formula & symmetry & system & theory & remark & result & observed \\
\hline
silicon diphosphate & P6_3/m, #176 & - & r2SCAN & - & mean atomic volume 12 Å3/atom & SiP2O7 (P21/c): volume 11.01 Å³/atom (diffraction) \\
YTh & Pm-3m, #221 & - & PBEsol & - & density ρ 8.649 g/cm³; average nearest-neighbor distance 3.421 Å; lattice parameter a 3.950 Å; Y-site bond length averaged over the 8 nearest neighbours 3.421 Å & - \\
ScInN2 & Pmm2 & +0.75% biaxial strain in the (001) plane & SCAN & doubtful & hole effective mass mh* harmonically averaged over directions 0.832 m_e & - \\
Ti3Sr2BaO9 & P-3m1, #164 & - & r2SCAN & doubtful & hole effective mass mh* harmonically averaged over directions 1.166 m_e & - \\